Q: What does DFT (PBEsol) give for tetragonal Ge6N11Y3 (P4bm, tetragonal) (+1% biaxial strain in the (001) plane)?
A: The length of lattice vector a is 10.33 angstrom, the lattice parameter c is 5.090 angstrom, the ρ is 5.233 g/cm³, the mean nearest-neighbour (NN) spacing is 1.904 angstrom, the shortest N–neighbor distance in the first coordination shell is 1.784 angstrom and the maximum first-shell bond length around nitrogen is 1.870 angstrom.

Task: estimate the PBE+D3(BJ) result for TiPtS2Se2 (C2/m).
Answer: length of lattice vector a 12.35 angstrom, b 3.540 angstrom, lattice parameter c 5.922 angstrom, ρ 6.603 g/cm³, mean nearest-neighbour (NN) spacing 2.454 angstrom and lattice angle β of the conventional cell 115.4 deg

Q: What does DFT (PBE) give for Rh2Co4Ni (Imm2) (-1.6% biaxial strain in the (100) plane)?
A: The length of lattice vector a is 2.625 angstrom, the b is 3.533 angstrom, the lattice parameter c is 17.72 angstrom, the ρ is 10.11 g/cm³, the mean nearest-neighbour (NN) spacing is 2.430 angstrom and the shortest Ni–neighbor distance in the first coordination shell is 2.408 angstrom.

Q: What does PBE+D3(BJ) give for trigonal GaIn3Se4 (P3m1, trigonal) (-1.5% uniaxial strain along [1-100])?
A: The length of lattice vector a is 3.922 angstrom, the lattice parameter c is 16.65 angstrom, the ρ is 5.413 g/cm³, the mean nearest-neighbour (NN) spacing is 2.607 angstrom, the shortest In–neighbor distance in the first coordination shell is 2.625 angstrom and the maximum first-shell bond length around indium is 2.789 angstrom.

Task: estimate the DFT (r2SCAN) result for monoclinic NbO5Ta (C2/m, monoclinic) (-2.4% uniaxial strain along [010]).
Answer: length of lattice vector a 7.744 angstrom, b 7.535 angstrom, lattice parameter c 6.968 angstrom, ρ 6.162 g/cm³, mean nearest-neighbour (NN) spacing 1.901 angstrom and shortest Ta–neighbor distance in the first coordination shell 1.909 angstrom

Task: estimate the PBE+U result for Eu2Mo2Ni15 (R-3m).
Answer: length of lattice vector a 8.436 angstrom and lattice parameter c 12.36 angstrom

Task: estimate the DFT (PBEsol) result for rhombohedral CNTi2 (R-3m, rhombohedral) (+0.8% uniaxial strain along [0001]).
Answer: length of lattice vector a 3.001 angstrom, lattice parameter c 29.70 angstrom, ρ 5.238 g/cm³, mean nearest-neighbour (NN) spacing 2.117 angstrom, shortest Ti–neighbor distance in the first coordination shell 2.111 angstrom and maximum first-shell bond length around titanium 2.147 angstrom

Q: What does DFT (LDA) give for orthorhombic Si4TiW (F222, orthorhombic)?
A: The length of lattice vector a is 4.629 angstrom, the b is 8.158 angstrom, the lattice parameter c is 8.491 angstrom, the ρ is 7.126 g/cm³ and the mean nearest-neighbour (NN) spacing is 2.493 angstrom.

Task: estimate the DFT (PBE) result for rhombohedral Ga2PSb (R3m, rhombohedral) (-3.6% biaxial strain in the (11-20) plane).
Answer: length of lattice vector a 4.063 angstrom, lattice parameter c 39.22 angstrom, ρ 5.043 g/cm³, mean nearest-neighbour (NN) spacing 2.430 angstrom, shortest Ga–neighbor distance in the first coordination shell 2.328 angstrom and maximum first-shell bond length around gallium 2.619 angstrom

Task: estimate the DFT (PBEsol) result for In4Al2P3As3 (Pmm2).
Answer: length of lattice vector a 4.123 angstrom, b 4.141 angstrom, lattice parameter c 17.50 angstrom, ρ 4.617 g/cm³ and mean nearest-neighbour (NN) spacing 2.497 angstrom

Task: estimate the DFT (PBEsol) result for hcp Cu (P6_3/mmc, hexagonal).
Answer: length of lattice vector a 2.514 angstrom, lattice parameter c 4.151 angstrom, ρ 9.290 g/cm³, mean nearest-neighbour (NN) spacing 2.514 angstrom, shortest Cu–neighbor distance in the first coordination shell 2.514 angstrom and maximum first-shell bond length around copper 2.532 angstrom
In the lab, Cu (fcc, Fm-3m) shows a density of 8.94 g/cm³.

Task: estimate the DFT (PBE) result for trigonal B3NP2 (P3m1, trigonal).
Answer: length of lattice vector a 3.016 angstrom, lattice parameter c 15.03 angstrom, ρ 3.041 g/cm³, mean nearest-neighbour (NN) spacing 1.781 angstrom, shortest P–neighbor distance in the first coordination shell 1.880 angstrom and maximum first-shell bond length around phosphorus 1.976 angstrom

Q: What does DFT (PBE) give for orthorhombic NiPrSn3 (Cmcm, orthorhombic)?
A: The length of lattice vector a is 6.484 angstrom, the b is 11.24 angstrom and the lattice parameter c is 6.711 angstrom.

Task: estimate the DFT (PBEsol) result for hexagonal delafossite CuO2Sc (-2% biaxial strain in the (0001) plane).
Answer: length of lattice vector a 3.135 angstrom, lattice parameter c 11.43 angstrom, ρ 4.794 g/cm³, mean nearest-neighbour (NN) spacing 1.886 angstrom, shortest Sc–neighbor distance in the first coordination shell 2.087 angstrom and maximum first-shell bond length around scandium 2.087 angstrom
As measured, unstrained CuO2Sc (P63/mmc) has a = 3.215, c = 11.386 Å (290 K, diffraction).

Q: What does rev-vdW-DF2 give for trigonal Mo2SeTe7W2 (P3m1, trigonal)?
A: The length of lattice vector a is 3.504 angstrom, the lattice parameter c is 27.95 angstrom, the ρ is 8.557 g/cm³ and the mean nearest-neighbour (NN) spacing is 2.704 angstrom.

Task: estimate the PBE+U result for Rb2Na3CrO4 (Ibam).
Answer: length of lattice vector a 5.574 angstrom, b 11.39 angstrom and lattice parameter c 12.05 angstrom

Task: estimate the PBE+D3(BJ) result for hexagonal MoS4V (P-6m2, hexagonal) (-1.6% biaxial strain in the (0001) plane).
Answer: length of lattice vector a 3.094 angstrom, lattice parameter c 11.89 angstrom, ρ 4.633 g/cm³, mean nearest-neighbour (NN) spacing 2.358 angstrom, shortest S–neighbor distance in the first coordination shell 2.329 angstrom and maximum first-shell bond length around sulfur 2.387 angstrom

Q: What does DFT (PBE) give for monoclinic La4O9Y2 (C2/m, monoclinic) (+3% biaxial strain in the (001) plane)?
A: The length of lattice vector a is 14.31 angstrom, the b is 3.978 angstrom, the lattice parameter c is 8.735 angstrom, the ρ is 6.059 g/cm³, the mean nearest-neighbour (NN) spacing is 2.314 angstrom and the shortest La–neighbor distance in the first coordination shell is 2.350 angstrom.

Q: What does PBE+U give for Ni2Zn2Nb2O9 (P-3c1)?
A: The length of lattice vector a is 5.231 angstrom and the lattice parameter c is 14.26 angstrom.

Task: estimate the DFT (r2SCAN) result for rhombohedral AuSbSeTe (R3m, rhombohedral).
Answer: length of lattice vector a 4.200 angstrom, lattice parameter c 19.80 angstrom, ρ 8.653 g/cm³ and mean nearest-neighbour (NN) spacing 2.882 angstrom

Q: What does DFT (PBE) give for NiAgCu2 (P4mm)?
A: The length of lattice vector a is 2.734 angstrom, the lattice parameter c is 7.030 angstrom, the ρ is 9.279 g/cm³ and the mean nearest-neighbour (NN) spacing is 2.545 angstrom.

Q: What does DFT (PBE) give for trigonal SiSn3 (P3m1, trigonal) (-2% biaxial strain in the (0001) plane)?
A: The length of lattice vector a is 4.385 angstrom, the lattice parameter c is 22.42 angstrom, the ρ is 5.127 g/cm³, the mean nearest-neighbour (NN) spacing is 2.687 angstrom, the shortest Si–neighbor distance in the first coordination shell is 2.625 angstrom and the maximum first-shell bond length around silicon is 2.666 angstrom.

Task: estimate the DFT (PBE) result for trigonal C5Si3Ti2 (P3m1, trigonal) (+2.4% uniaxial strain along [1-100]).
Answer: length of lattice vector a 3.234 angstrom, lattice parameter c 13.12 angstrom, ρ 3.404 g/cm³, mean nearest-neighbour (NN) spacing 1.934 angstrom, shortest C–neighbor distance in the first coordination shell 1.867 angstrom and maximum first-shell bond length around carbon 2.099 angstrom

Q: What does PBE+U give for orthorhombic C2Gd2Mo (Pnma, orthorhombic)?
A: The length of lattice vector a is 6.713 angstrom, the b is 5.226 angstrom and the lattice parameter c is 10.10 angstrom.

Task: estimate the DFT (PBEsol) result for wurtzite CdS (+3% uniaxial strain along [11-20]).
Answer: length of lattice vector a 4.104 angstrom, lattice parameter c 6.651 angstrom, ρ 4.841 g/cm³, mean nearest-neighbour (NN) spacing 2.520 angstrom, shortest Cd–neighbor distance in the first coordination shell 2.520 angstrom and maximum first-shell bond length around cadmium 2.529 angstrom
In experiments on unstrained CdS (hexagonal, P63mc), the density is 4.82 g/cm³ (298 K). In experiments on unstrained CdS (wurtzite, P63mc), a = 4.135, c = 6.712 Å (298 K, X-ray diffraction).

Q: What does DFT (PBEsol) give for ScInGa2O6 (R3)?
A: The length of lattice vector a is 5.212 angstrom, the lattice parameter c is 13.76 angstrom, the ρ is 6.080 g/cm³ and the mean nearest-neighbour (NN) spacing is 1.967 angstrom.

Q: What does DFT (PBEsol) give for monoclinic AlAs3GaIn (Cm, monoclinic) (-1% uniaxial strain along [001])?
A: The length of lattice vector a is 13.62 angstrom, the b is 4.119 angstrom, the lattice parameter c is 5.751 angstrom, the ρ is 4.953 g/cm³, the mean nearest-neighbour (NN) spacing is 2.477 angstrom and the shortest As–neighbor distance in the first coordination shell is 2.447 angstrom.

Task: estimate the DFT (r2SCAN) result for Ru3IrO8 (Cmmm) (+2% biaxial strain in the (010) plane).
Answer: length of lattice vector a 6.282 angstrom, b 6.474 angstrom, lattice parameter c 6.389 angstrom, ρ 7.968 g/cm³, mean nearest-neighbour (NN) spacing 1.960 angstrom and shortest O–neighbor distance in the first coordination shell 1.930 angstrom

Task: estimate the DFT (PBEsol) result for AlNTi2 MAX phase.
Answer: length of lattice vector a 2.965 angstrom, lattice parameter c 13.52 angstrom, ρ 4.412 g/cm³, mean nearest-neighbour (NN) spacing 2.250 angstrom, shortest N–neighbor distance in the first coordination shell 2.063 angstrom and maximum first-shell bond length around nitrogen 2.063 angstrom
In experiments on it, a = 2.989, c = 13.615 Å (powder, XRD) and the density is 4.31 g/cm³ (hexagonal H phase, 298 K, calculated from lattice parameters).

Task: estimate the DFT (r2SCAN) result for rutile NbO2 (P4_2/mnm, tetragonal) (at 2 GPa).
Answer: length of lattice vector a 4.932 angstrom, lattice parameter c 2.881 angstrom, ρ 5.919 g/cm³, mean nearest-neighbour (NN) spacing 1.998 angstrom, shortest Nb–neighbor distance in the first coordination shell 1.998 angstrom and maximum first-shell bond length around niobium 2.072 angstrom
When NbO2 (rutile type, P42/mnm) at ambient pressure is measured, the density is 5.9 g/cm³. When NbO2 (rutile, P42/mnm) at ambient pressure is measured, a = 4.84 Å.

Task: estimate the PBE+U result for trigonal O8Si2SrV2 (P-3, trigonal).
Answer: length of lattice vector a 5.382 angstrom and lattice parameter c 7.953 angstrom

Task: estimate the DFT (PBEsol) result for cubic Ni3Sn (Fm-3m, cubic).
Answer: length of lattice vector a 5.845 angstrom, ρ 9.806 g/cm³ and mean nearest-neighbour (NN) spacing 2.531 angstrom
As measured, it has a = 5.98 Å (Fe3Al type (D0_3)).